Simulation summary

Q: What does r2SCAN give for a chemically disordered alloy of Gd0.625Y0.375VO4 [I4_1/amd]?
A: The atomic volume is 14 Å3/atom.

Q: What does r²SCAN+rVV10 give for TaInOBr2Cl2 [C2]?
A: The atomic volume is 25 Å3/atom.

In experiments on MnBa2TeO6 (Fm-3m), the volume is 13.82 Å³/atom (2 K, diffraction).
Task: estimate the r²SCAN+U result for MnBa2TeO6 [Fm-3m].
Answer: atomic volume 14 Å3/atom

Q: What does r²SCAN+rVV10 give for a chemically disordered alloy of Cu2Cd0.9Zn0.1GeTe4 [I-42m]?
A: The atomic volume is 28 Å3/atom.